Calculated properties

PBE predicts that AgPb3 (Pm-3m) (in the AgSb3 lattice) (remark: doubtful: the k-mesh, or the interpolation on it, may be too coarse) has a density of electronic states g(E) within roughly 0.2 eV on either side of the Fermi level of 0.481 states/eV per atom and an average band velocity magnitude at EF of 7.288 10⁵ m/s.

optB88-vdW gives TaB (Fm-3m) a cell volume per atom of 12 Å3/atom. In the lab, TaB (Cmcm) shows a volume of 11.21 Å³/atom (diffraction).

r2SCAN predicts that an isolated sheet of WSTe (strained +0.5% along both in-plane axes) has an E_strain of 0.582 meV per atom and a mean normal membrane stress (tension positive) of 0.716 N/m.

PBEsol gives Mg2SSe (P4/mmm) (ε_[110] = -0.75%, uniaxial) an effective mass of electrons of 0.31 m0.

PBE+D3(BJ) gives Sn4Se5S3 (Cm) (ε_[001] = +4.5%, uniaxial) a reciprocal of the direction-averaged inverse hole effective mass of 0.761 m0, an E_strain of 3.468 meV per atom and a uniaxial tensile stress (negative in compression) of 0.928 GPa.

PBE predicts that VNiSi (F-43m) (in the TaNiSi lattice) has a magnetic moment of 0.3 μ_B/atom.

PBEsol gives B20 RuGe (P213) (+1.5% biaxial strain in the (001) plane) an E_strain of 4.719 meV per atom and a mean in-plane stress σ∥ (positive = tensile) of 3.532 GPa.

PET-OMat-S (machine-learned potential) gives WC-type NbN (P-6m2) (biaxial ε∥ = -3.6%, (10-10) plane) an E_strain of 69.74 meV per atom and a mean in-plane stress σ∥ (positive = tensile) of -29.97 GPa.

r2SCAN gives Sn4ZrGe5 (R3m) a density of electronic states g(E) within roughly 0.2 eV on either side of the Fermi level of 0.198 states/eV per atom.

PET-OMat-S (machine-learned potential) gives Nb3CrC2 (Cm) a lowest zone-center optical phonon frequency (negative if imaginary) of 153.1 cm⁻¹.

PBE gives Li2BiNbO6 (R-3) a Debye temperature ΘD from the average sound velocity of 517.3 K.

PBE predicts that CoNi3Al4 (R3) has a formation energy of -0.6 eV per atom.

HSE03 predicts that CdHg5S6 (Pm) has a calculated VBM–CBM gap of 0.4 eV.

r2SCAN predicts that CuSn3O4 (Pmm2) (in the CdSn3O4 lattice) has a density of electronic states g(E) within roughly 0.2 eV on either side of the Fermi level of 0.252 states/eV per atom.

r2SCAN predicts that Sr3InCrO6 (R-3c) has a magnetic moment of 0.0 μ_B/atom.

r2SCAN gives CdP2 (Pna21) a cell volume per atom of 23 Å3/atom. Measurements on CdP2 (Pna21) find a volume of 23.07 Å³/atom (diffraction).

optB88-vdW predicts that LaOH (Fddd) (at 9 GPa) has a cell volume per atom of 16 Å3/atom.

PBEsol gives B1 CaTe (ε_[001] = +1%, uniaxial) a density of 4.422 g cm⁻³, an average nearest-neighbour interatomic distance of 3.146 angstrom, a minimum first-shell distance around Ca of 3.146 angstrom, a longest center-to-vertex distance in the Ca coordination polyhedron of 3.181 angstrom and an avg. transverse strain εT of -0.128 %. In the lab, unstrained CaTe (B1, Fm-3m) shows a density of 4.33 g/cm³.

PBE gives thiospinel MgCr2S4 (under an applied pressure of 5 GPa) a ν (Hill average) of 0.376, a longitudinal wave velocity of the polycrystalline aggregate of 6.455 km s⁻¹, a polycrystalline transverse sound velocity of 2.879 km s⁻¹ and a Debye temperature ΘD from the average sound velocity of 369.4 K.

PBEsol predicts that t-ZrO2 (ε_[100] = -1.6%, uniaxial) has a c-axis length of 5.184 angstrom, a density of 6.176 g cm⁻³, an average nearest-neighbour interatomic distance of 2.070 angstrom, a minimum first-shell distance around Zr of 2.062 angstrom, a longest center-to-vertex distance in the Zr coordination polyhedron of 2.086 angstrom and an avg. transverse strain εT of 0.556 %. In experiments on unstrained ZrO2 (P42/nmc), a = 3.596, c = 5.177 Å (diffraction). In experiments on unstrained ZrO2 (tetragonal, P42/nmc), the density is 6.1 g/cm³.

PBE gives Mo4O5 (I4/m) (on the lattice of Ti4O5) an average nearest-neighbour interatomic distance of 2.096 angstrom and a mean distance d_avg of the 6 nearest atoms from the Mo site of 2.165 angstrom.

PET-MAD-S 1.6+D3(BJ) (machine-learned potential) predicts that Al4P3As (Pm) has a G_VRH of 46.38 GPa, an E_VRH of 116.7 GPa, a ν (Hill average) of 0.258, an empirical-model Hv of 7.003 GPa, a longitudinal wave velocity of the polycrystalline aggregate of 7.200 km s⁻¹ and a polycrystalline transverse sound velocity of 4.110 km s⁻¹.

PBE predicts that GeZrO4 (P-4m2) has an effective mass of electrons of 0.26 m0.

PBE gives GaAlNSb (Pmm2) a cell volume per atom of 19 Å3/atom.